Simulation summary

[DFT-LDA] V3B4 [#71], under uniaxial strain of +2% in the [100] direction: calculated band gap = 0.0 eV
[DD-r2SCANH] ZnCu2SiS2Se2 [#42], -3% (001) biaxial strain: calculated band gap = 2.3 eV
[vdW-DF3-opt2] SrInGeH [P3m1]: calculated band gap = 0.6 eV
[DD-RSH-CAM] Ba3SrS4 [#166], in the unit cell of SrPb3S4: calculated band gap = 3.4 eV
[HISS] AlCo2Si [#225], +1.6% (110) biaxial strain: calculated band gap = 0.0 eV
[HSE] NbLuSe4 [#15]: calculated band gap = 0.3 eV
[CAM-B3LYP] lanthanum vanadate (LaVO4) [#88]: calculated band gap = 8.0 eV; vs experiment: LaVO4 (monoclinic monazite, P21/c): band gap 3.5 eV (powder)
[HISS] cadmium oxide (CdO) [#225], +2.4% (001) biaxial strain (remark: doubtful): calculated band gap = 1.7 eV; vs experiment: CdO (Fm-3m): optical gap 2.3 eV (undoped)
[vdW-DF-cx] Sc3As2S [Immm]: calculated band gap = 0.0 eV
[MS-B86bl] ScYCO [#186]: calculated band gap = 1.5 eV
[PBEsol+SOC] MnTlF6 [#148]: calculated band gap = 0.0 eV
[r²SCAN] In2Cs3I5 [#12]: calculated band gap = 2.7 eV
[rMS-RPBEl] HfO2 [P42/nmc]: calculated band gap = 5.0 eV; vs experiment: HfO2 (phase not stated): band gap 6.0 eV
[GGA-PBEsol] B1 scandium phosphide: calculated band gap = 0.0 eV; vs experiment: band gap 1.1 eV
[HSE03] Ti2CGe MAX phase, +0.5% (10-10) biaxial strain: calculated band gap = 0.0 eV; vs experiment: unstrained Ti2CGe (P63/mmc): band gap 0 eV (a metal, no gap)
[HSE] KBrCl2 [#166]: calculated band gap = 3.8 eV